First-principles data

1. cubic cesium calcium chloride: DFT-PBEsol lattice parameter a 5.349 Å [expt.: a = 5.399 Å (cubic perovskite, 260 K, neutron powder diffraction)]
2. alpha-TeO2 in P41212: DFT (LDA) lattice parameter a 4.743 Å, unit-cell edge length c 7.374 Å [expt.: a = 4.811, c = 7.613 Å (powder X-ray diffraction)]
3. barium mercury sulfide BaHgS2 in #26: r²SCANh lattice parameter a 4.242 Å, cell parameter along the b axis 14.473 Å, unit-cell edge length c 7.393 Å [expt.: a = 4.217, b = 14.409, c = 7.335 Å (296 K, diffraction, on the paper's own axes)]
4. cesium copper zirconium sulfide CsCuZrS3 in #63: DFT-PBEsol lattice parameter a 3.736 Å, cell parameter along the b axis 15.243 Å, unit-cell edge length c 9.718 Å [expt.: a = 3.781 Å (single crystal, 293 K, single-crystal X-ray diffraction, on the paper's own axes)]
5. CdFe2O4 spinel ferrite: vdW-DF-cx lattice parameter a 8.677 Å [expt.: a = 8.69 Å (cF56)]
6. rutile ruthenium oxide: PBE+D3 lattice parameter a 4.497 Å, unit-cell edge length c 3.113 Å [expt.: a = 4.49, c = 3.11 Å (tetragonal)]
7. zinc-blende AlP in F-43m: OFR2 lattice parameter a 5.468 Å [expt.: a = 5.46 Å (300 K)]
8. fcc metallic rhodium: DFT-HSE06 lattice parameter a 3.778 Å [expt.: a = 3.796 Å (fcc, 293 K)]